{"formula": "Ba₂HfS₂Se₂", "sg": "I4/mmm", "case": "(001) slab, film 16.2 angstroms in thickness", "xc": "HSE06", "calculated band gap [eV]": 1.43}
{"formula": "Cu4In4SeS7", "sg": "Imm2", "xc": "B3LYP", "calculated band gap [eV]": 1.43}
{"formula": "diamond cubic Si", "sg": "Fd-3m", "case": "(311) surface, 16.4 Å film, hydrogen-capped", "experimental value": "bulk Si (Fd-3m): band gap 1.1 eV (bulk)", "xc": "HISS", "calculated band gap [eV]": 1.79}
{"formula": "CsI4", "sg": "P21/c", "xc": "HSE06", "calculated band gap [eV]": 2.67}
{"formula": "PtPd₂Au", "sg": "C2/m", "case": "(112̄0) slab, film 6.9 angstroms in thickness", "xc": "HSE06", "calculated band gap [eV]": 0.00}
{"formula": "CdHg2C3N6", "sg": "C2/m", "xc": "PBEsol+D3(BJ)", "calculated band gap [eV]": 1.04}
{"formula": "hcp gold", "sg": "P6₃/mmc", "experimental value": "Au (Fm-3m): band gap 0 eV (a metal, no gap)", "xc": "PBEsol", "calculated band gap [eV]": 0.00}
{"formula": "NbPdSi", "sg": "Pnma", "xc": "optB88-vdW", "calculated band gap [eV]": 0.00}
{"formula": "W₂Al₅", "sg": "P4/mbm", "case": "(100) slab, film 4.6 angstroms in thickness", "xc": "MS0", "calculated band gap [eV]": 0.00}
{"formula": "FeRhNi₂", "sg": "I4/mmm", "case": "(100) slab, film 8.9 angstroms in thickness", "xc": "HSE12s", "calculated band gap [eV]": 0.00}
{"formula": "Zr2MoGe2", "sg": "P4/mbm", "case": "(100) surface, 10.2 Å film", "xc": "HSE06", "calculated band gap [eV]": 0.00}
{"formula": "Bi₂Te₂Se", "sg": "C2/m", "experimental value": "Bi2Te2Se (kawazulite, rhombohedral tetradymite-type, R-3m): band gap 0.3 eV (single crystal, 295 K, infrared reflectance with Kramers-Kronig analysis)", "xc": "HSE06+D3(BJ)", "calculated band gap [eV]": 0.72}
{"formula": "Y4Ga2SnGe3", "sg": "Cm", "xc": "PBEsol", "calculated band gap [eV]": 0.00}
{"formula": "Ag₂TeS", "sg": "Cmc2₁", "xc": "PBEsol", "calculated band gap [eV]": 0.00}
{"formula": "dittmarite-type KH₂MnPO₅", "xc": "r2SCAN", "remark": "not the ground state", "calculated band gap [eV]": 2.97}
{"formula": "NaB6C", "sg": "Amm2", "xc": "GW (G₀W₀@r2SCAN)", "calculated band gap [eV]": 2.78}